At the PBE level, CaCu$_{2}$O$_{2}$ (I4$_{1}$/amd) ((001) in-plane biaxial strain of -1%) shows a volume per atom of 13.4 Å3/atom. According to PBEsol, ordered Al$_{0.5}$Ga$_{0.5}$Bi (P4/mmm) has a volume per atom of 24.5 Å3/atom. At the PBEsol level, orthorhombic AuTe2I (Pmma, no. 51) ((010) biaxial strain, ε = -1.5%) shows a volume per atom of 29.2 Å3/atom. Experiment gives unstrained AuTe2I (Pmma) a volume of 30.24 Å³/atom (diffraction). At the PBE level, CdAuAlSe$_{4}$ (R3m) shows a volume per atom of 26.4 Å3/atom.